## Au [Fm-3m], (111) surface, 21.2 Å film
EAM (force field) results
E_surf: 1.20 J/m2
experiment: Au (Fm-3m): mean surface energy 1.4 J/m² (solid-vapor)

## rhombohedral In2GaAl2As5 [#160], (11-20)-oriented surface, slab thickness = 4.1 Å
r²SCAN+rVV10 results
CBM depth below vacuum: 3.60 eV

## orthorhombic iridium monosilicide, (100)-oriented surface, slab thickness = 11.1 Å
PBEsol results
mean nearest-neighbour distance: 2.388 Å
film thickness measured between the outermost atomic centers: 9.999 Å
shortest nearest-neighbor distance: 2.357 Å

## 1T-PtSSe
PBEsol results
calculated E_gap: 0.00 eV

## hexagonal Co3Si [#194], (0001)-oriented surface, slab thickness = 3.9 Å
LDA results
density of states within about 0.2 eV of the Fermi energy: 1.211 states/eV per atom
spin polarization near the Fermi level: -76.86 %
highest spin magnetic moment among all atomic sites: 1.409 μ_B

## cubic barium metastannate [#221]
HSE06@PBE results
calculated largest gap near EF: 2.610 eV
calculated E_gap (HOMO-LUMO): 2.610 eV
experiment: band gap 3.2 eV (perovskite)

## monoclinic Ag2CuSn [#11], (100)-oriented surface, slab thickness = 9.8 Å
PBEsol results
mean nearest-neighbour distance: 2.696 Å
film thickness measured between the outermost atomic centers: 7.953 Å
shortest nearest-neighbor distance: 2.628 Å

## trigonal PbSn2Se3 [#164], (11-20)-oriented surface, slab thickness = 6.4 Å
PBEsol results
work function Φ: 4.15 eV

## HfZrTi2Se8 [Pm]
PBE results
unit-cell edge length a: 6.843 Å
cell parameter along the b axis: 3.866 Å
lattice constant c: 10.64 Å

## α-quartz silicon(IV) oxide [#154], (0001)-oriented surface, slab thickness = 5.5 Å
vdW-DF-cx results
calculated direct band gap: 3.591 eV
experiment: bulk SiO2 (P42/mnm): optical gap 8.75 eV (single crystal, 290 K, optical absorption threshold)

## hexagonal LiBaBi [#187], (11-20)-oriented surface, slab thickness = 4.9 Å
PBE results
calculated E_gap: 0.00 eV

## orthorhombic Ti3Rh5 [#55], Pd_Rh defect (next to 6 Rh and 6 Ti), 10% Pd substitution
PBEsol results
remark: doubtful: the average over energy may be far from the value at the Fermi level itself, and can even change the other way
density of states within about 0.4 eV of the Fermi energy: 0.536 states/eV per atom

## CdMgMoWO8 [P2]
r²SCAN results
remark: doubtful: it includes the strain energy of another functional's geometry
excess enthalpy over a mechanical mixture of P2 CdMgW2O8 and P2 CdMgMo2O8: 2.125 meV per atom

## monoclinic yttrium orthoniobate [#4], (100)-oriented surface, slab thickness = 10.4 Å
PBE results
E_surf: 0.84 J/m2

## trigonal ordered Cd0.5Mg0.5Te [#156]
r²SCAN results
formation enthalpy: -0.81 eV/atom

## Nb3Au2, (001)-oriented slab, thickness ~8 Å, Cd replacing the outermost Au atoms
PBE results
density of states within about 0.2 eV of the Fermi energy: 0.917 states/eV per atom

## PbGe [F-43m], (110) surface, 6.8 Å film
PBEsol results
density of states within about 0.2 eV of the Fermi energy: 0.431 states/eV per atom

## orthorhombic Y3Sc3FeP2 [#38]
PBEsol results
density of states within about 0.4 eV of the Fermi energy: 1.006 states/eV per atom

## trigonal ordered Al0.5Ga0.5N [#156], neutral Ga_Al defect (site 1 of 2), 32-atom cell, chemical potentials of the pure elements
SevenNet-l3i5 (machine-learned potential) results
energy of formation: 1.88 eV

## ZnSnPAs [R3m], (11-20) surface, 8.3 Å film
PBEsol results
E_vac − E_VBM: 4.93 eV

## 2H-WSSe, two-dimensional (2D) nanosheet, 1L
LDA results
remark: doubtful
E_vac − E_VBM: 5.33 eV

## TaNbP2 [Pmm2], S substituting for P (next to 2 Nb and 4 Ta), 12.5% S
PBEsol results
unit-cell edge length a: 3.287 Å
cell parameter along the b axis: 3.299 Å
lattice constant c: 5.696 Å
average nearest-neighbor distance at the 6-coordinate dopant site: 2.516 Å
relative change in mean atomic volume: -0.436 %

## hexagonal ordered MgS0.25Se0.75 [#187], (11-20)-oriented surface, slab thickness = 4.5 Å
LDA results
E_vac − E_VBM: 6.08 eV

## orthorhombic ordered SnS0.5Se0.5 [#38], two-dimensional (2D) nanosheet, 2L
rev-vdW-DF2 results
electron effective mass: 0.11 m_e